Calculated properties

Al₂Gd₂SrO₇ (I4/mmm, #139) | PBE+U | ΔEf -3.6 eV per atom
RhAl (P3m1) | DFT-PBEsol | calculated density 7.574 g/cc | ⟨dNN⟩ 2.483 Å | a-axis lattice constant 2.806 Å | c lattice constant 8.355 Å | average distance from the Rh site to its 12 nearest neighbors 2.719 Å [lab value: RhAl (Pm-3m): density = 8.1 g/cm³ (X-ray)]
Sn₄CuAu₃ (P2/m, #10), -1.6% biaxial strain parallel to (010) | PET-MAD-S 1.6 (machine-learned potential) | atomic volume 22 Å3/atom
Ti₇C₂N₅ (C2/m, #12), C2/m ordered phase, 43% dissimilar pairs | DFT-r2SCAN (remark: doubtful: it includes the strain energy of another functional's geometry) | relative energy taking the C2/m atomic ordering with 52% unlike-species pairs as zero 3.448 meV/atom
ZnSe₂ (zinc diselenide) (P6₃/mmc, #194) | r²SCAN+rVV10 (remark: doubtful: it includes the strain energy of another functional's geometry) | energy difference ΔE vs. the pyrite-type (Pa-3) polymorph 375.0 meV/atom
Ga₂Al₂Ni₇ (P6̄m2, #187), -1% biaxial strain parallel to (0001) | DFT-PBE | strain along the (0001) plane normal 0.503 %
Cu₂Sc (I4/mmm, #139), at 10 GPa | DFT-r2SCAN | density of states N(E) averaged over approximately EF ± 0.2 eV 0.332 states/eV per atom | mean Fermi velocity ⟨vF⟩ 5.537 10⁵ m/s
ordered GeS₀.₂₅Se₀.₅Te₀.₂₅ (Pm, #6), -0.75% [010] uniaxial strain | rev-vdW-DF2 | atomic volume 24 Å3/atom
WN (tungsten mononitride) (P6₃mc, #186) | DFT-PBE | atomic volume 12 Å3/atom [lab value: WN (P-6m2): volume = 10.23 Å³/atom (diffraction)]
ScInN2 (R-3m) | DFT-r2SCAN | B0 200 GPa
Mn₂SbBr (R3m, #160) | r²SCAN+rVV10 | density of states N(E) averaged over approximately EF ± 0.2 eV 0.347 states/eV per atom | mean Fermi velocity ⟨vF⟩ 3.829 10⁵ m/s | max. atomic spin moment ms 3.660 μ_B
4H-silicon (P6₃/mmc, #194) | GFN1-xTB (tight binding) | C44 37.98 GPa | Poisson's ratio (Voigt–Reuss–Hill average) 0.269 | empirical Vickers hardness estimate 6.906 GPa | polycrystalline longitudinal sound velocity 8.257 km/s | transverse wave speed cT in a polycrystalline solid 4.645 km/s | Debye temperature ΘD from the average sound velocity 549.1 K [lab value: Si (Fd-3m): Vickers hardness = 1100 kgf/mm², longitudinal speed of sound = 8430 m/s, transverse speed of sound = 5.34 km/s, Debye temperature = 645 K (compiled low-temperature limit); Si (amorphous): Poisson's ratio = 0.22 (298 K)]
AlCrTiC (P3m1, #156), +3% [0001] uniaxial strain | DFT-PBEsol | a-axis lattice constant 2.898 Å | c lattice constant 26.98 Å | calculated density 4.700 g/cc | ⟨dNN⟩ 2.187 Å | shortest Ti–neighbor distance in the first coordination shell 2.071 Å | maximum first-shell Ti–neighbour separation r_max 2.075 Å
TlRbH2 (P4/mmm) | DFT-r2SCAN | B0 21 GPa
Ge2SiN4 (Cc), -4.5% biaxial strain in the (010) plane, other dimensions held | optB86b-vdW | computed Eg 3.1 eV
Ni₂Fe₃ (Fmmm, #69), +1% biaxial strain parallel to (001) | DFT-PBEsol | atomic volume 11 Å3/atom
V₂TaCN₂ (Amm2, #38), -0.8% biaxial strain parallel to (001) | DFT-r2SCAN | a-axis lattice constant 2.706 Å | unit-cell parameter b 8.481 Å | c lattice constant 4.940 Å | calculated density 9.457 g/cc | ⟨dNN⟩ 2.110 Å | shortest Ta–neighbor distance in the first coordination shell 2.158 Å
Zr₄CuLiSb₆ (I4̄2m, #121), -3% [110] uniaxial strain | DFT-PBEsol | avg. transverse strain εT 1.077 %
LiAu2 (P-3m1), +3.6% biaxial strain in the (0001) plane | DFT-PBE | frequency of the lowest Γ-point optical mode (negative values denote imaginary frequencies) 37.99 cm⁻¹
MgGa₂O₄ (magnesium gallate) (I4/mmm, #139) | DFT-PBEsol | atomic volume 11 Å3/atom
MoSeTe (R3m, #160) | DFT-PBE | directionally averaged hole effective mass (harmonic mean) 1.057 mₑ
BiSbO₄ (bismuth antimonate) (Cmmm, #65), +2.4% [001] uniaxial strain | HSE06@PBE | computed Eg 1.7 eV
Sr₃GeTe (P3m1, #156) | MACE-MPA-0 (machine-learned potential) | frequency of the lowest Γ-point optical mode (negative values denote imaginary frequencies) 50.59 cm⁻¹
TiCuLi₂NaSe₄ (P4̄2m, #111) | PET-OMat-S (machine-learned potential) | ΔEf -1.0 eV per atom